Computed values

[r2SCAN] HfTiN2 in P-6m2, No. 187: D(E) averaged from about 0.2 eV below to about 0.2 eV above EF = 0.275 states/eV per atom
[SevenNet-l3i5 (machine-learned potential)] Cd2SSe in R3m, No. 160, R3m order with 38% unlike pairs: E_f = -0.63 eV per atom
[SevenNet-l3i5 (machine-learned potential)] hafnium germanate (HfGeO4) in Cmmm, No. 65, +1.5% biaxial strain in the (001) plane: elastic strain energy = 5.352 meV per atom, avg. in-plane stress (+ = tension) = 4.978 GPa
[non-SCC DFTB (tight binding)] C in Fd-3m, -1.5% biaxial strain in the (111) plane: elastic strain energy = 11.42 meV per atom, avg. in-plane stress (+ = tension) = -22.28 GPa
[r2SCANh] Sn2Si3Ge5 in R3m, +6.75% shear strain between [010] and [001]: calculated band-gap energy = 0.00 eV
[LDA] Sr2HfSnO6 in P4/mmm, No. 123: E_f = -3.20 eV per atom
[PBE+D4] zinc silicate (Zn2SiO4) in Pbam, No. 55: calculated band-gap energy = 2.38 eV; vs measured: Zn2SiO4 (willemite, R-3): band gap = 5.4 eV
[PBE] Ni4Hg3Sn3 in P2/m, -1.5% biaxial strain in the (001) plane: lattice constant a = 5.297 Å, unit-cell parameter b = 4.383 Å, lattice constant c = 7.873 Å, D_calc = 10.84 g/cm^3, mean NN distance = 2.631 Å, minimum first-shell distance around Ni = 2.620 Å
[r2SCAN] Ba2LaNbO6 in C2/m, No. 12, -1.5% biaxial strain in the (010) plane: elastic strain energy = 5.771 meV per atom, avg. in-plane stress (+ = tension) = -3.702 GPa
[PET-MAD-S 1.6 (machine-learned potential)] silica (SiO2) in Ima2, No. 46, +0.75% uniaxial strain along [100]: elastic strain energy = 0.061 meV per atom, applied uniaxial stress (σ > 0 for tension) = 0.165 GPa
[PBE] iron palladium (FePd) in P63/mmc, No. 194, +1% biaxial strain in the (0001) plane: D(E) averaged from about 0.2 eV below to about 0.2 eV above EF = 0.810 states/eV per atom, mean Fermi velocity ⟨vF⟩ = 3.610 10⁵ m/s, spin polarization near the Fermi level = -64.84 %, highest spin moment of any atom = 2.992 μB; vs measured: unstrained FePd (CuAuI type, P4/mmm): ordered moment = 2.85 μB (for Fe)
[PBE+U] K2VF6 in Cmcm, No. 63: average volume per atom = 15.5 A^3/atom
[rSCAN] Ca2InVO6 in P4/mmm, No. 123: D(E) averaged from about 0.2 eV below to about 0.2 eV above EF = 0.073 states/eV per atom
[RPBE] VSnSe3S, isolated sheet, +0.8% biaxial strain in its plane: calculated band-gap energy = 0.00 eV
[PBEsol] AuAg2Sn in Pmm2, No. 25, -1.6% biaxial strain in the (010) plane: average volume per atom = 18.5 A^3/atom
[WC] manganese(II) oxide (MnO) in R-3m, No. 166: highest spin moment of any atom = 4.161 μB; vs measured: ordered moment = 4.45 μB (AF rB1 (rhombohedrally distorted B1), for Mn)
[WC] Zn2SO in Cm, +3% shear strain between [001] and [100]: electron band mass = 0.16 m0
[LDA] AgAu3S8 in Amm2: calculated band-gap energy = 0.00 eV
[r2SCAN0] MgScGaO4 in R3m, No. 160: calculated lowest direct band-gap energy E_dir = 5.842 eV
[PBEsol] rhombohedral lanthanum aluminate, +3% uniaxial strain along [0001] (remark: without LO-TO splitting): highest phonon wavenumber at q = 0 (without LO–TO splitting) = 738 cm-1
[SevenNet-0 (machine-learned potential)] Ga2ScAlO6 in R3, No. 146, R3 order with 88% unlike pairs: average volume per atom = 10.2 A^3/atom
[PBEsol+D3(BJ)] MgHgTe2 in Fd-3m, No. 227: D(E) averaged from about 0.4 eV below to about 0.4 eV above EF = 0.473 states/eV per atom
[r2SCAN+D3(BJ)] Cd2BiCl in R3m: average volume per atom = 33.6 A^3/atom
[PW91] beta-brass (CuZn) in Pm-3m, No. 221: average volume per atom = 13.0 A^3/atom; vs measured: volume = 12.77 Å³/atom (diffraction)
[r2SCAN] RuIrCo in P3m1, No. 156, +2% uniaxial strain along [11-20]: net magnetization = 0.00 μB/atom
[PBEsol] HfO2 in Pca21, +1.6% uniaxial strain along [010]: lowest optical phonon frequency at Γ (imaginary shown as negative) = 121.1 cm-1, average ε∞ = 5.079, isotropically averaged refractive index n(λ → ∞) = 2.254; vs measured: unstrained HfO2 (phase not stated): electronic permittivity = 4 (from refractive index squared), refractive index = 1.95 (infrared)
[PBE0@PBE] InGa4AlN6 in P3m1, No. 156, -1% uniaxial strain along [0001]: calculated lowest direct band-gap energy E_dir = 2.965 eV
[r2SCAN] Ga2ScInN4 in P2/m: electron band mass = 0.26 m0
[PBEsol] Tl8C4Te2SeS in R3m, -2% biaxial strain in the (11-20) plane: elastic strain energy = 5.364 meV per atom, avg. in-plane stress (+ = tension) = -1.803 GPa
[PBE] YCd4PO4 in P4/mmm, No. 123 (remark: without LO-TO splitting): highest phonon wavenumber at q = 0 (without LO–TO splitting) = 446 cm-1
[PBE+D3] SnMgO2, sheet, -1.5% uniaxial strain along a shortest lattice vector (remark: doubtful): VBM depth below vacuum = 3.49 eV
[HSE03] HgMg2SeTe2 in I-4m2, on the lattice of HgCd2SeTe2: calculated band-gap energy = 1.14 eV